Computed values

## Tm3AuC (Pm-3m)
DFT-r2SCAN results
remark: 4f levels left out
calculated bandgap energy: 0.00 eV

## KHgSb (P63/mmc)
HSEsol results
calculated bandgap energy: 0.00 eV
observed: band gap = 0.2 eV (roughly, an indirect gap, at 10 K, by angle-resolved photoemission, on a single crystal)

## RbCu2AuTe2 (C2/m)
DFT-HSE06 results
calculated bandgap energy: 0.84 eV

## RbLuF4 (R-3m)
DFT-HSE06 results
calculated bandgap energy: 8.86 eV

## Sc6TiIn (P-6m2)
DFT-PBE results
calculated bandgap energy: 0.00 eV

## ScNiAs (P63/mmc)
DFT-r2SCAN results
calculated bandgap energy: 0.00 eV

## ScCrTe6 (R-3)
DFT-HSE06 results
calculated bandgap energy: 0.77 eV

## NaCr2F6 (P-31c)
DFT-PBE results
calculated bandgap energy: 0.00 eV

## Cs3Pt2 (R-3c)
DFT-HSE06 results
calculated bandgap energy: 0.00 eV

## HfNiGe (Pnma)
DFT-PBE results
calculated bandgap energy: 0.00 eV

## BaZrV2O8 (P-3m1)
DFT-r2SCAN results
calculated bandgap energy: 3.44 eV

## scheelite-type SrMoO4 (I41/a)
DFT-HSE06 results
calculated bandgap energy: 5.23 eV

## SrV3S6 (C2/m)
DFT-r2SCAN results
calculated bandgap energy: 0.19 eV

## CaGa2O(BO3)2 (Ama2)
DFT-HSE06 results
calculated bandgap energy: 5.80 eV

## InHf4S8 (F-43m)
DFT-PBE results
calculated bandgap energy: 0.00 eV

## RaHfF6 (R-3)
PBE0 results
calculated bandgap energy: 10.03 eV

## SrN (C2/m)
DFT-HSE06 results
calculated bandgap energy: 0.99 eV

## Fe2SeS3 (P21)
DFT-HSE06 results
calculated bandgap energy: 1.92 eV

## FrLiMg2Bi2 (P-3m1)
DFT-HSE06 results
calculated bandgap energy: 0.93 eV

## RaPdI6 (R-3)
DFT-HSE06 results
calculated bandgap energy: 0.70 eV

## AlAsO4 (C2221)
DFT-HSE06 results
calculated bandgap energy: 6.23 eV

## KScW2O8 (P-3m1)
DFT-HSE06 results
calculated bandgap energy: 5.81 eV

## Cs2NiAs2 (Immm)
DFT-HSE06 results
calculated bandgap energy: 0.00 eV

## DyTiO3Cl (C2/m)
DFT-HSE06 results
remark: 4f levels left out
calculated bandgap energy: 4.93 eV